monoclinic ordered Sr0.5Ca0.5Si2 in P2/c, no. 13
functional: r2SCAN
mean atomic volume: 21.7 Å^3/atom

monoclinic AuCu3Sn4 in C2/m, no. 12
functional: PET-OMat-S (machine-learned potential)
mean atomic volume: 20.6 Å^3/atom

tetragonal TiWTe8 in P422, no. 89
functional: PET-MAD-S 1.6 (machine-learned potential)
mean atomic volume: 29.9 Å^3/atom

Li4MnFe3As4O16 in Pm
functional: PBE
remark: not the ground state
mean atomic volume: 11.6 Å^3/atom

monoclinic Ni4Pt2GeSi5 in Pm, no. 6
functional: SevenNet-0 (machine-learned potential)
mean atomic volume: 13.1 Å^3/atom

orthorhombic ordered Mo0.5W0.5Si2 in Cmmm, no. 65
functional: PET-OMat-S (machine-learned potential)
mean atomic volume: 13.6 Å^3/atom

rhombohedral B4N2AsP in R3m, no. 160
functional: SevenNet-0 (machine-learned potential)
remark: doubtful: it relaxed to a cell whose proportions differ from the given one's by over 8%
mean atomic volume: 9.0 Å^3/atom

tetragonal Sr2ZrTiO6 in P4/mmm, no. 123
functional: PBEsol
mean atomic volume: 13.0 Å^3/atom

trigonal CoAgAs2 in P-3m1, no. 164
functional: SevenNet-l3i5 (machine-learned potential)
mean atomic volume: 17.3 Å^3/atom

WMoSe4 in Pmma
functional: PET-MAD-S 1.6+D3(BJ) (machine-learned potential)
mean atomic volume: 20.8 Å^3/atom

orthorhombic Li2In2TaNb3N8 in C222, no. 21
functional: SevenNet-0 (machine-learned potential)
mean atomic volume: 11.0 Å^3/atom

diamond cubic Si in Fd-3m, no. 227
functional: PBEsol
mean atomic volume: 20.3 Å^3/atom
measured: volume = 20.02 Å³/atom (diffraction)